First-principles data

[r²SCAN] K₂YO₂ in P3̄m1, (011̄2) slab: surface formation energy = 0.24 J m⁻²
[Eliashberg theory (on r2SCAN's linear response, with PBEsol's spin-orbit correction)] HfNb₃Zn in P4mm, spin-orbit: if heavy: intrinsic coherence length ξ0 (r²SCAN, SOC-corrected where applicable) = 38 nm, r2SCAN Fermi-surface spread of the superconducting gap Δk, including any spin-orbit correction = 38 %, λ × mean-squared phonon energy from r2SCAN (SOC correction included, if any) = 246 meV²
[r²SCAN] PON in Cc, (001) slab: surface formation energy = 1.43 J m⁻²
[a Pourbaix diagram (r2SCAN, with tabulated energies of ions and oxides)] Li₃Y₁₃O₁₀N₆ in P4/mmm, pH: 7: ΔG_pbx (pH 7, 0.6 V) = 1.43 eV atom⁻¹, mole fraction of constituent elements other than O and H leached or evolved as gas at 0.6 V, pH 7 = 100 %, volume ratio of oxygen-containing solid products to the parent phase at pH 7 and 0.6 V = 0.0
[r²SCAN] PbLa₂O₅ in Pnma: volume = 17.1 Å³/atom
[r2SCAN+rVV10] Rb₂CaSnTe₄ in I4̄2m: bulk modulus B0 = 19 GPa
[HSE06] BiMgSbTeO8 in C2, temperature: 300: largest eigenvalue of the κl tensor at room temperature (HSE06 + BTE) = 7.66 W m-1 K-1, average lattice thermal conductivity without isotope scattering at room temperature from the Boltzmann transport equation using HSE06 = 5.74 W m-1 K-1, HSE06-BTE ratio of four-phonon to total scattering for heat-conducting modes at room temperature = 6.6 %, phonon MFP at 50% of cumulative κL at room temperature from the HSE06 Boltzmann transport equation = 31.0 nm, BTE-calculated a-axis lattice thermal conductivity κL at room temperature at the HSE06 level = 4.24 W m-1 K-1, κL along b at room temperature (BTE, HSE06) = 5.57 W m-1 K-1
[r²SCAN] perovskite HgMnO₃: volume = 10.6 Å³/atom
[DD-RSH-CAM with spin-orbit coupling] TlAlO₂ in R32: calculated excess of the smallest direct bandgap over the fundamental bandgap at the DD-RSH-CAM level = 0.36 eV
[r2SCAN+U] KBa₇Fe₂Ti₃Nb₃O₂₄ in R3m: volume = 13.2 Å³/atom
[r²SCAN] YScTe₃Se in P1̄: bulk modulus B0 = 40 GPa
[r²SCAN] IrAlSi₆ in R3̄m, (011̄8) slab: electron work function = 4.79 eV
[r²SCAN] Ir2P in Fm-3m, (110) surface: electron work function = 5.02 eV
[Boltzmann equation in r2SCAN+U] Fe₈O₉ in P1̄ (remark: without scattering by spins): ratio of maximum to minimum directional lattice thermal conductivity at room temperature from the Boltzmann transport equation with r2SCAN+U = 1.17, lowest directional κL at room temperature (r2SCAN+U, phonon BTE) = 3.77 W m-1 K-1, average lattice thermal conductivity at room temperature from the Boltzmann transport equation with r2SCAN+U = 4.10 W m-1 K-1
[r²SCAN] sanmartinite (ZnWO₄): bulk modulus B0 = 161 GPa; vs observed: bulk modulus = 145 GPa (wolframite, powder, high-pressure x-ray diffraction)
[PBEsol, with the gap widened to HSE06's] w-BN in P6₃mc, carriers: holes: ε∞ (scissor-corrected to the HSE06 gap) = 4.2, static relative permittivity εr with the bandgap opened to match HSE06 = 6.4
[r²SCAN] lithiowodginite (LiTa₃O₈), (111̄) slab: surface formation energy = 1.18 J m⁻²
[phonons at Γ and the response to a field (r2SCAN)] ordered CdSiAs₀.₅P₁.₅ in C2: static relative permittivity supplied to AMSET = 12.5, polar phonon effective energy ħω_eff = 35 meV
[HSE06] Rb2MgGeO4 in Pca21: volume = 16.7 Å³/atom
[r²SCAN] Ra₂PbTiO₆ in Amm2: formation enthalpy = -2.57 eV atom⁻¹
[r²SCAN] TiC in P6₃/mmc: volume = 10.4 Å³/atom; vs observed: TiC (Fm-3m): volume = 10.13 Å³/atom (diffraction)
[r2SCAN+U] FeVO₃ in R3c: calculated Kane energy at the minimum direct band gap = 0.02 eV, calculated optical absorption edge minus bandgap = 0.22 eV, refractive-index anisotropy at 589 nm = 0.022, RI at 589 nm = 2.21
[r2SCAN+rVV10] NaInTe₂ in Ibam: crystal density = 5.27 g/cm3, cohesive energy Ec = 2.93 eV atom⁻¹
[r2SCAN+U] MgAl2GeO6 in R3: formation enthalpy = -2.88 eV atom⁻¹
[GGA-PBEsol] Bi₇Pt₁₀O₂₄ in P1: calculated band-gap energy = 0.00 eV
[r²SCAN] Zr₆RuOs₂ in I4/mcm, (101) slab: surface formation energy = 2.09 J m⁻²
[r²SCAN] MgZr₃CN₃ in Pm3̄m: crystal density = 6.10 g/cm3, ΔE vs. competing phases = -16 meV per atom, cohesive energy Ec = 6.68 eV atom⁻¹, DOS at the Fermi level = 0.12 per eV per atom
[rev-vdW-DF2] Ca₄BiO₃ in P6₃/mmc: magnetization M = 0.00 μB/atom
[r2SCAN+rVV10] RbRhTe₂ in P6₃/mmc: crystal density = 6.30 g/cm3, ΔE vs. competing phases = 12 meV per atom, cohesive energy Ec = 3.61 eV atom⁻¹
[r2SCAN, quasi-harmonic to first order] ScGa₃S₆ in P3̄1c: direction-averaged linear expansion coefficient αL(300 K) computed with the r2SCAN functional = 11.9 ppm/K, average linear thermal expansion coefficient from 300 to 1000 K calculated with r2SCAN = 12.7 ppm/K, Grüneisen γ (300 K, r²SCAN) = 0.40, thermal pressure coefficient αK_T at room temperature calculated with r²SCAN = 0.51 MPa/K
[r²SCAN] Pb₃(AsO₄)₂ in P2₁/c: shear modulus of elasticity = 25 GPa, elastic modulus (E) = 64 GPa
[r²SCAN] low quartz (SiO₂): high-frequency dielectric constant ε∞ = 2.38, wavenumber of the lowest optical phonon at the Γ point = 130 cm-1, ω_max(Γ) with LO–TO splitting = 1243 cm-1, mean infrared-active phonon frequency = 514 cm-1; vs observed: electronic permittivity = 2.4 (α-quartz)